Computed values

crystal & space group & system & functional & atomic volume [Å3/atom] & measured \\
\hline
K$_{2}$AgF$_{6}$ & I4/mmm & - & r2SCAN+rVV10 & 15 & - \\
CoMnS2 & R3m & - & r2SCAN+rVV10 & 19 & - \\
ordered NiGa$_{0.5}$Al$_{0.5}$ & Fm$\bar{3}$m & - & r2SCAN & 12 & - \\
MnNbI$_{6}$ & Pnnm & - & r2SCAN+U+rVV10 & 37 & - \\
K$_{4}$CuO$_{2}$I$_{2}$ & Fmmm & - & r2SCAN+rVV10 & 29 & - \\
ThOS & P4/nmm & - & r2SCAN & 18 & volume 17.66 Å³/atom (diffraction) \\
La$_{2}$RhTl$_{8}$ & P4/mmm & - & r2SCAN & 27 & - \\
Sr$_{2}$ZrCl$_{8}$ & P2$_{1}$/c & - & r2SCAN+rVV10 & 27 & - \\
AlSbI6 & C2/m & - & r2SCAN+rVV10 & 42 & volume 43.04 Å³/atom (diffraction) \\
TaOs & P4/nmm & - & PBE & 16 & - \\
Cs$_{2}$KCu$_{3}$F$_{12}$ & C2/m & - & r2SCAN & 16 & - \\
LiMnO2 & I41/a & - & r2SCAN+U & 9 & LiMnO2 (Pmmn): volume 9.26 Å³/atom (diffraction) \\
Rb$_{3}$CaMgSbO$_{6}$ & C2 & - & r2SCAN & 15 & - \\
Hf(SeO$_{3}$)$_{2}$ & P2$_{1}$/c & - & r2SCAN & 16 & - \\
Ca$_{2}$Ni$_{12}$As$_{7}$ & P$\bar{6}$ & - & r2SCAN & 14 & - \\
ordered Rb$_{0.5}$Li$_{0.5}$F & C2/c & - & r2SCAN0 & 15 & volume 15.92 Å³/atom (diffraction) \\
Hf$_{3}$Co$_{8}$Ni$_{12}$B$_{6}$ & Fm$\bar{3}$m & - & r2SCAN & 10 & - \\
Li$_{2}$Fe$_{4}$O$_{7}$ & P1 & - & r2SCAN+U & 10 & - \\
NH$_{4}$NiBr$_{3}$ & I4/mcm & - & r2SCAN & 15 & - \\
Ta$_{2}$WMoC$_{3}$ & P3m1 & - & PBE & 12 & - \\
Fe$_{3}$Co$_{4}$Al & P4/mmm & - & r2SCAN & 11 & - \\
PtSi$_{2}$As$_{2}$ & P2$_{1}$ & - & r2SCAN+rVV10 & 18 & - \\
PbF$_{3}$ & P4$_{2}$/mcm & - & r2SCAN+rVV10 & 16 & - \\
LuTaN & P4/nmm & nonmagnetic calculation & r2SCAN & 15 & - \\